Gd3S2F4 in I4/mmm, +3% uniaxial strain along [001], other dimensions held
functional: DFT-PBEsol
total magnetic moment per atom: 2.26 μB per atom

cubic pyrochlore Ca₂Ta₂O₇
functional: hybrid DFT (HSE06)
cell length a: 10.44 Å
density: 6.468 g cm⁻³
⟨dNN⟩: 2.051 Å
shortest center-to-vertex distance in the Ta coordination polyhedron: 1.972 Å
maximum first-shell Ta–neighbour separation r_max: 1.972 Å
experiment: a = 10.37 Å (diffraction)

Si2H2Cl4 in P21/c, +1.5% uniaxial strain along [001]
functional: rVV10
cell volume per atom: 22.4 Å3/atom

Ti₂RuNiBi₂ in I4̄2d, (001) in-plane biaxial strain of +1.6%
functional: hybrid DFT (HSE06)
cell volume per atom: 19.4 Å3/atom

TaMoCo₅Pt in P4/mmm
functional: MACE-MPA-0 (machine-learned potential)
cell volume per atom: 12.6 Å3/atom

orthorhombic ZnSiN₂ in Pna2₁
functional: hybrid DFT (HSE06)
cell length a: 5.240 Å
lattice parameter b: 6.268 Å
c lattice constant: 5.022 Å
density: 4.892 g cm⁻³
⟨dNN⟩: 1.812 Å
shortest center-to-vertex distance in the Si coordination polyhedron: 1.732 Å
experiment: a = 5.246, b = 6.28, c = 5.022 Å (powder XRD, on the paper's own axes)

AgSnGe₂Te₄ in P2/m
functional: PET-OMat-S (machine-learned potential)
isotropic shear modulus μ (Hill approximation): 19.72 GPa
isotropic Young's modulus in the Voigt–Reuss–Hill (VRH) scheme: 52.03 GPa
ν (Hill average): 0.319
polycrystalline longitudinal sound velocity: 3.356 km s⁻¹
polycrystalline shear wave velocity: 1.730 km s⁻¹
θD from the mean sound velocity: 190.4 K

B₂Al₅P₇ in R3m, at p = 2 GPa
functional: DFT-PBEsol
electron effective mass: 0.37 m0

Ba₂In₇Sn in P4̄m2, at p = 2 GPa
functional: DFT-PBEsol
remark: doubtful
near-Fermi-level density of states (DOS, window half-width ≈ 0.2 eV): 0.270 states/eV per atom

ordered Sn₀.₅Ge₀.₅Se₀.₅Te₀.₅ in R3m
functional: DFT (r2SCAN)
cell volume per atom: 28.2 Å3/atom

6R-TaSe₂ in R3m, (0001) in-plane biaxial strain of -0.5%
functional: r2SCAN+D3(BJ)
near-Fermi-level density of states (DOS, window half-width ≈ 0.2 eV): 0.594 states/eV per atom
strain energy per atom: 0.692 meV per atom
⟨σ∥⟩ (tension positive): -1.028 GPa

hexagonal C40 TiSi₂
functional: PET-OMat-S (machine-learned potential)
cell volume per atom: 14.2 Å3/atom
experiment: TiSi2 (Fddd): volume 14.14 Å³/atom (diffraction)